Calculated properties

According to r2SCAN, a Nb substitutional on Ta in TaW2MoN4 (P-3m1) (1 out of 4) has a lattice constant a of 2.858 Å, a lattice parameter c of 11.59 Å, an average bond length at the dopant site (6 nearest neighbors) of 2.229 Å and a relative change in mean atomic volume of -0.012 %.

At the PBEsol level, Re2RuPtSi2 (Pmn21) shows a lattice constant a of 3.943 Å, a b-axis lattice constant of 5.851 Å, a lattice parameter c of 7.091 Å, a crystal density of 14.71 g/cm3, an average nearest-neighbor distance ⟨dNN⟩ of 2.356 Å and a shortest interatomic distance of 2.321 Å.

At the r2SCAN level, LaY (P3m1) shows a lattice constant a of 3.698 Å and a lattice parameter c of 11.88 Å.

According to PBEsol, CaCd2Sb2 (P-3m1) has a lattice constant a of 4.626 Å, a lattice parameter c of 7.480 Å, a crystal density of 6.091 g/cm3, an average nearest-neighbor distance ⟨dNN⟩ of 2.923 Å and a shortest interatomic distance of 2.853 Å. In the lab, it shows a = 4.649, c = 7.597 Å (diffraction).

At the PBEsol level, PtNiSi2 (Pmc21) shows a lattice constant a of 3.447 Å, a b-axis lattice constant of 5.783 Å, a lattice parameter c of 5.348 Å, a crystal density of 9.655 g/cm3, an average nearest-neighbor distance ⟨dNN⟩ of 2.318 Å and a shortest interatomic distance of 2.296 Å.

According to PBE, zirconium(IV) nitride (Zr3N4) (I41/amd) has a lattice constant a of 6.478 Å and a lattice parameter c of 9.161 Å.

At the r2SCAN level, HfTi2N3 (P-3m1) shows a lattice constant a of 3.083 Å and a lattice parameter c of 7.466 Å.

According to PBE+D3(BJ), In substituting for W in TaWSe4 (P-6m2) (1 in 4) has a lattice constant a of 3.427 Å, a lattice parameter c of 12.60 Å, an average bond length at the dopant site (6 nearest neighbors) of 2.700 Å and a relative change in mean atomic volume of 3.633 %.

According to PBEsol, a Pb substitutional on Sc in BaSrScTaO6 (F-43m) (1 out of 4) has a lattice constant a of 8.230 Å, an average bond length at the dopant site (6 nearest neighbors) of 2.191 Å and a relative change in mean atomic volume of 3.232 %.

At the PBE level, MgHf2N3I (P4/mmm) shows a lattice constant a of 3.174 Å, a lattice parameter c of 10.61 Å, a crystal density of 8.543 g/cm3, an average nearest-neighbor distance ⟨dNN⟩ of 2.300 Å and a shortest interatomic distance of 2.114 Å.

At the r2SCAN level, a Cu substitutional on Ca in cotunnite-type calcium hydride (Pnma) (1 out of 8) shows a lattice constant a of 5.718 Å, a b-axis lattice constant of 3.541 Å, a lattice parameter c of 6.968 Å, an average bond length at the dopant site (9 nearest neighbors) of 2.237 Å and a relative change in mean atomic volume of -0.693 %.

At the r2SCAN level, zirconia (ZrO2) (Pca21) shows a lattice constant a of 5.287 Å, a b-axis lattice constant of 5.073 Å and a lattice parameter c of 5.097 Å. Measurements on ZrO2 (Pca21) find a = 5.26, b = 5.068, c = 5.077 Å (diffraction, on the paper's own axes).